Calculated properties

Task: estimate the PBEsol result for Bi2FeAlO6 in R3 (+1% biaxial strain in the (0001) plane) (remark: not the ground state).
Answer: strain component in the direction normal to (0001) -0.673 %

Q: What does PBE+U give for the strontium nickel chromium oxide Sr5NiCr4O14 in C2/m?
A: The atomic volume is 13.5 Å3/atom.

Task: estimate the HSE03 result for a sheet of MnSb2F12 (+1.5% uniaxial strain in its plane, at right angles to a shortest lattice vector).
Answer: conduction band minimum below the vacuum level 5.48 eV

Task: estimate the LDA result for cubic BaZrO3 in Pm-3m (uniaxial strain ∥ [111]: +1%).
Answer: atomic volume 14.4 Å3/atom
In the lab, unstrained BaZrO3 (Pm-3m) shows a volume of 14.73 Å³/atom (diffraction).

Task: estimate the PBE0 result for the titanium oxide TiO2 in Fd-3m.
Answer: calculated band gap 5.41 eV
Experimentally, TiO2 (anatase, I41/amd) has a band gap of 3.21 eV (indirect).

Task: estimate the r2SCAN result for RuNi intermetallic in R-3m (+3% biaxial (0001) strain at constant perpendicular cell length).
Answer: mean nearest-neighbour (NN) spacing 2.594 Å, min. Ru–1NN distance 2.594 Å and longest Ru bond length in the first coordination shell 2.679 Å

Task: estimate the r2SCAN result for cubic ZrO2.
Answer: atomic volume 11.0 Å3/atom
In the lab, it shows a volume of 10.99 Å³/atom (diffraction).

Task: estimate the MACE-MPA-0 (machine-learned potential) result for the scandium ruthenium nickel carbide Sc2Ru3Ni3C2 in P-4m2 (+2% biaxial strain parallel to (001)).
Answer: atomic volume 12.9 Å3/atom

Q: What does r2SCAN give for ordered Si0.375Ge0.625 in Pm (+2% biaxial strain parallel to (010))?
A: The calculated minimum direct band gap is 0.485 eV.

Q: What does SevenNet-0 (machine-learned potential) give for the zirconium aluminum nitride Zr3AlN in Cmcm (-1.5% biaxial strain parallel to (001))?
A: The atomic volume is 17.4 Å3/atom.

Task: estimate the MACE-MPA-0 (machine-learned potential) result for Mg2Pd in P6222.
Answer: B0 65 GPa

Q: What does PBEsol give for ordered Ti0.5Zr0.5C in R-3m?
A: The electronic density of states near the Fermi level (within about 0.2 eV) is 0.155 states/eV per atom.

Q: What does r2SCAN give for half-Heusler MnPtSb?
A: The magnetization M is 1.39 μ_B/atom.
In experiments on it, the saturation moment per atom is 1.36 μB (polycrystal, 100 K, magnetometry).

Task: estimate the PW91 result for Sr2Cu3O4I2 in I4/mmm.
Answer: ΔHf -1.50 eV per atom

Task: estimate the PBE result for HfMoN2 in Imm2 (-1.5% uniaxial strain along [100]).
Answer: electronic density of states near the Fermi level (within about 0.2 eV) 0.363 states/eV per atom, energy difference ΔE with respect to the unstrained lattice 3.305 meV per atom and axial stress under uniaxial loading (tensile positive) -6.075 GPa

Task: estimate the MACE-MPA-0 (machine-learned potential) result for orthorhombic FeB4.
Answer: atomic volume 7.0 Å3/atom
When it is measured, the volume is 7.28 Å³/atom (diffraction).

Task: estimate the PBE result for E-phase TiNiSi (-1.5% biaxial strain parallel to (100)).
Answer: a-axis lattice constant 6.231 Å, b 3.609 Å, cell parameter along the c axis 6.924 Å, theoretical density 5.744 g/cm³, mean nearest-neighbour (NN) spacing 2.380 Å and min. Ni–1NN distance 2.282 Å
In the lab, TiNiSi (Pnma) shows a = 6.139 Å (powder, Guinier X-ray diffraction, on the paper's own axes).

Task: estimate the HSE06@PBE result for body-centered tetragonal ZnO.
Answer: calculated minimum direct band gap 2.673 eV
Measurements on ZnO (wurtzite, P63mc) find a band gap of 3.2 eV.

Task: estimate the WC result for Mn6RuPd intermetallic in P-6m2 (+0.75% biaxial strain parallel to (0001)).
Answer: electronic density of states near the Fermi level (within about 0.2 eV) 1.093 states/eV per atom

Q: What does PBEsol give for OsSbSe in P21/c (+0.8% biaxial strain in the (001) plane)?
A: The a-axis lattice constant is 6.420 Å, the b is 6.345 Å, the cell parameter along the c axis is 6.397 Å, the theoretical density is 10.85 g/cm³, the mean nearest-neighbour (NN) spacing is 2.514 Å and the min. Se–1NN distance is 2.451 Å.
Measurements on unstrained OsSbSe (arsenopyrite type, P21/c) find a density of 10.89 g/cm³ (298 K, X-ray density).

Q: What does PET-OMat-S (machine-learned potential) give for ordered Sn0.125Ge0.625Si0.25 in P3m1?
A: The atomic volume is 24.3 Å3/atom.

Task: estimate the vdW-DF result for Nb4CN3 in Cmmm (strained +4.5% in shear between [001] and [100]).
Answer: electronic density of states near the Fermi level (within about 0.2 eV) 0.437 states/eV per atom, energy difference ΔE with respect to the unstrained lattice 13.82 meV per atom and shear component of the stress tensor 8.619 GPa

Task: estimate the PBE+D3(BJ) result for SiSe2 in Ibam (+1.5% biaxial strain parallel to (100)).
Answer: calculated band gap 1.49 eV
In experiments on unstrained SiSe2 (phase not stated), the band gap is 2.4 eV.

Task: estimate the r2SCAN+rVV10 result for the tin tungsten molybdenum selenide Sn2WMoSe8 in Imm2 (uniaxial strain ∥ [001]: +2.4%).
Answer: a-axis lattice constant 3.506 Å, b 25.57 Å, cell parameter along the c axis 6.272 Å, theoretical density 6.785 g/cm³, mean nearest-neighbour (NN) spacing 2.639 Å and min. Mo–1NN distance 2.587 Å

Task: estimate the PBEsol result for Hf2PtSe4Te2 in P3m1.
Answer: electronic density of states near the Fermi level (within about 0.2 eV) 0.182 states/eV per atom

Task: estimate the PBEsol result for HfAu2 intermetallic in I4/mmm.
Answer: atomic volume 17.9 Å3/atom

Task: estimate the PET-MAD-S 1.6 (machine-learned potential) result for Cu3PSb in P-6m2.
Answer: atomic volume 18.7 Å3/atom

Q: What does PET-OMAD-S (machine-learned potential) give for the gallium aluminum arsenide GaAl2As3 in P3m1 (+1% biaxial strain parallel to (11-20))?
A: The atomic volume is 23.2 Å3/atom.

Task: estimate the GFN1-xTB (tight binding) result for Al2Ga2PAs3 in Pm.
Answer: atomic volume 22.5 Å3/atom

Q: What does r2SCAN+SOC give for TaW6 intermetallic in C2/m (remark: doubtful: the k-mesh, or the interpolation on it, may be too coarse)?
A: The electronic density of states near the Fermi level (within about 0.2 eV) is 0.347 states/eV per atom.

Q: What does r2SCAN give for a 2D form of vanadium sulfide VS2 (at the lattice parameters of NbS2)?
A: The highest spin magnetic moment among all atomic sites is 1.026 μ_B.

Task: estimate the PBE result for L12 CuPt3 in Pm-3m (+2.4% shear strain between [110] and [001]).
Answer: mean nearest-neighbour (NN) spacing 2.730 Å, min. Pt–1NN distance 2.730 Å and longest Pt bond length in the first coordination shell 2.777 Å